- Ba4P2Se (I41/amd): r²SCAN+rVV10 atomic volume 38.6 Å3/atom
- Cs3AgF7 (P4/mbm): DFT (r2SCAN) atomic volume 20.6 Å3/atom
- YPd3Au4 (Immm): DFT (r2SCAN) atomic volume 17.4 Å3/atom
- Au6Ga2Sn (C2/m): DFT (r2SCAN) atomic volume 19.2 Å3/atom
- La4Pt6O19 (I23): DFT (r2SCAN) atomic volume 12.8 Å3/atom
- Cs2PaNp2S6 (C2/m): r²SCAN+rVV10 atomic volume 32.6 Å3/atom
- BiRhTe (P213): DFT (r2SCAN) atomic volume 23.6 Å3/atom
- CaAcAl3O7 (Cmm2): DFT (r2SCAN) atomic volume 13.4 Å3/atom
- Fe2Cr(PO4)3 (R-3c): r²SCAN+U atomic volume 11.7 Å3/atom
- Cu3Al (P4/mmm): DFT (r2SCAN) atomic volume 12.1 Å3/atom
- C12H16Cl4N2O6Pt (P-1): r²SCAN+rVV10 atomic volume 10.8 Å3/atom; vs measured: volume 11.36 Å³/atom (173 K, diffraction)
- Ca5Ag12Zn2 (C2/m): DFT (r2SCAN) atomic volume 21.3 Å3/atom